Computed values

## Al<sub>2</sub>GeP<sub>4</sub>Sn [Fmm2]
WC results
remark: doubtful: it includes the strain energy of another functional's geometry
E<sub>f</sub>: -0.19 eV atom⁻¹

## AcLaSeTe<sub>3</sub>Tl<sub>2</sub> [C2/m], +1% (001) biaxial strain, out-of-plane dimension fixed
r2SCAN meta-GGA results
m<sub>e</sub>*: 0.82 m₀

## Sn2Pb2GeSTe4 [Imm2], +1% biaxial strain in the (001) plane
r2SCAN meta-GGA results
average volume per atom: 32.3 Å³ per atom

## niobium tungsten zirconium sulfide (NbWZr<sub>2</sub>S<sub>8</sub>) [P3m1], at p = 1 GPa
r2SCAN+D3(BJ)-ATM results
D(E) averaged from about 0.4 eV below to about 0.4 eV above E<sub>F</sub>: 0.320 states/eV per atom

## Al<sub>2</sub>B<sub>5</sub>N<sub>8</sub>Sc [P3m1]
HSE06+D3(BJ) results
D(E) averaged from about 0.4 eV below to about 0.4 eV above E<sub>F</sub>: 0.066 states/eV per atom

## BeCd4Te5 [I-4]
PET-MAD-S 1.6 (machine-learned potential) results
C44: 22.35 GPa
ν (Hill average): 0.326
longitudinal wave speed c<sub>L</sub> in a polycrystal: 3.333 km s⁻¹
speed of sound (shear waves, polycrystal): 1.695 km s⁻¹
θ<sub>D</sub> from elastic constants: 177.9 K

## Al<sub>2</sub>As<sub>3</sub>In<sub>2</sub>N [Amm2]
DFT (PBEsol) results
average volume per atom: 21.6 Å³ per atom

## Zn-Au compound ZnAu [P4/mmm], at the lattice parameters of TaAu
r2SCAN meta-GGA results
bulk modulus K: 73 GPa
experiment: ZnAu (Pm-3m): bulk modulus 122 GPa (neutron scattering in a pressure cell)